First-principles data

Within r²SCAN+rVV10, GaTaO4 (Pc) is found to have a theoretical energy band gap of 3.74 eV. Experimentally, GaTaO4 (P2/c) has a band gap of 4.61 eV (powder, diffuse reflectance).